Calculated properties

CuC4N6 (space group P42/mnm), on the lattice of MnC4N6 by r2SCAN -> elastic constant C44 10.31 GPa, largest spin moment on one atom 0.710 μB, Poisson's ratio (Hill average) 0.241 [measured: unstrained CuC4N6 (Pnnm): ordered moment = 1.05 μB (powder, for Cu)]
Mn7Ni (space group I4/mmm) by MACE-MPA-0 (machine-learned potential) (remark: not the ground state) -> elastic constant C44 113.8 GPa, Poisson's ratio (Hill average) 0.254, longitudinal speed of sound in a polycrystal 5.232 km/s, transverse speed of sound in a polycrystal 3.006 km/s, elastic Debye temperature 443.1 K
Cs3Rb2CuSbP (space group R3m) by PET-OMat-S (machine-learned potential) -> elastic constant C44 6.59 GPa, Poisson's ratio (Hill average) 0.247, longitudinal speed of sound in a polycrystal 2.527 km/s, transverse speed of sound in a polycrystal 1.465 km/s, elastic Debye temperature 141.6 K
Fe3CoPdNi (space group P3m1) by PET-OMat-S (machine-learned potential) -> elastic constant C44 45.50 GPa, Poisson's ratio (Hill average) 0.367, longitudinal speed of sound in a polycrystal 5.118 km/s, transverse speed of sound in a polycrystal 2.346 km/s, elastic Debye temperature 342.0 K
MgHg3STe3 (space group R3m) by PBEsol -> elastic constant C44 10.38 GPa, Poisson's ratio (Hill average) 0.368, longitudinal speed of sound in a polycrystal 2.949 km/s, transverse speed of sound in a polycrystal 1.347 km/s, elastic Debye temperature 142.4 K
Sr8InN4 (space group R-3m) by PET-OMAD-S (machine-learned potential) -> elastic constant C44 4.44 GPa, Poisson's ratio (Hill average) 0.284
NiCrSb2 (space group P6_3/mmc) by MACE-MPA-0 (machine-learned potential) (remark: not the ground state) -> elastic constant C44 38.78 GPa, Poisson's ratio (Hill average) 0.286, longitudinal speed of sound in a polycrystal 3.646 km/s, transverse speed of sound in a polycrystal 1.997 km/s, elastic Debye temperature 244.7 K
Sr6SnO8 (space group Fm-3m) by N12 -> elastic constant C44 52.45 GPa, Poisson's ratio (Hill average) 0.248, longitudinal speed of sound in a polycrystal 5.727 km/s, transverse speed of sound in a polycrystal 3.313 km/s, elastic Debye temperature 425.4 K
TaNb7N4 (space group P3m1) by MACE-MPA-0 (machine-learned potential) -> elastic constant C44 46.96 GPa, Poisson's ratio (Hill average) 0.375, longitudinal speed of sound in a polycrystal 6.077 km/s, transverse speed of sound in a polycrystal 2.716 km/s, elastic Debye temperature 382.8 K
L21 VNi2Al by PBEsol -> elastic constant C44 120.4 GPa, Poisson's ratio (Hill average) 0.361
TaRu5CoAl5 (space group I-4m2) by PET-OMat-S (machine-learned potential) -> elastic constant C44 109.1 GPa, Poisson's ratio (Hill average) 0.276, longitudinal speed of sound in a polycrystal 6.247 km/s, transverse speed of sound in a polycrystal 3.476 km/s, elastic Debye temperature 481.6 K
Y4Li2InGa (space group R-3m) by PET-OMat-S (machine-learned potential) -> elastic constant C44 24.76 GPa, Poisson's ratio (Hill average) 0.257, longitudinal speed of sound in a polycrystal 4.259 km/s, transverse speed of sound in a polycrystal 2.435 km/s, elastic Debye temperature 276.6 K